crystal, space group, theory, result, observed
CuPSe, "Pnma, orthorhombic", "r²SCAN, for its lowest face", surface energy 0.35 J/m2; Φ 5.31 eV, -
K2SrNb2O7, "I4/mmm, tetragonal", "r²SCAN+rVV10, for its lowest face", surface energy 0.34 J/m2; surface ionization energy 4.21 eV, -
Cu3Ru4O12, Im-3, "r²SCAN, for its lowest face", surface energy 1.40 J/m2; Φ 5.72 eV, -
rock-salt InSe, Fm-3m, "r²SCAN+rVV10, for its lowest face", surface energy 0.25 J/m2; Φ 4.68 eV, "InSe (R3m): work function 4.5 eV ((001) face, XPS secondary-electron cutoff)"
NaSc3S4, "P63/mmc, hexagonal", "r²SCAN, for its lowest face", surface energy 0.63 J/m2; Φ 1.69 eV, -
Co3H, "P63/mmc, hexagonal", "r²SCAN, for its lowest face", surface energy 1.37 J/m2; Φ 4.78 eV, -
FePd5, "Cmmm, orthorhombic", "r²SCAN, for its lowest face", surface energy 1.58 J/m2; Φ 4.97 eV, -
Zr3NiO, "Cmcm, orthorhombic", "r²SCAN+rVV10, for its lowest face", surface energy 1.81 J/m2; Φ 3.61 eV, -